Computed values

Task: estimate the B3PW91 result for monoclinic AgHgPSe4 (space group Pc).
Answer: computed energy band gap 2.12 eV

Task: estimate the HSE06 result for Y4Te5Se3 (space group Fmm2) (remark: doubtful: the cell and its end members may not have kept one structure).
Answer: excess enthalpy over a mechanical mixture of P4/nmm YTe2 and P4/nmm YSe2 38.82 meV per atom

Task: estimate the r2SCAN+rVV10 result for trigonal Sn2Bi2STe4 (space group P-3m1).
Answer: heat of formation -0.31 eV per atom

Q: What does AM05 give for tetragonal Zr3HfCN3 (space group I4mm)?
A: The computed energy band gap is 0.00 eV.

Task: estimate the HSE06 result for beta-hafnium molybdate (-1.5% uniaxial strain along [100]).
Answer: a-axis lattice constant 11.16 angstrom, unit-cell parameter b 8.116 angstrom, cell parameter along the c axis 7.451 angstrom, crystal density 5.779 g/cm³, mean nearest-neighbour distance 1.815 angstrom and shortest Mo–neighbor distance in the first coordination shell 1.659 angstrom
Experimentally, HfMo2O8 (C2/c) has a = 11.414, b = 7.91, c = 7.439 Å (powder X-ray diffraction, on the paper's own axes).

Q: What does r2SCAN0 give for monoclinic OsRuFe2P8 (space group C2/m) (+2% uniaxial strain along [001])?
A: The computed energy band gap is 2.41 eV.

Q: What does PET-OMAD-S (machine-learned potential) give for ZrVGe (space group P4/nmm)?
A: The heat of formation is -0.73 eV per atom.

Task: estimate the r2SCAN result for trigonal In4Al2AsP5 (space group P3m1).
Answer: heat of formation -0.47 eV per atom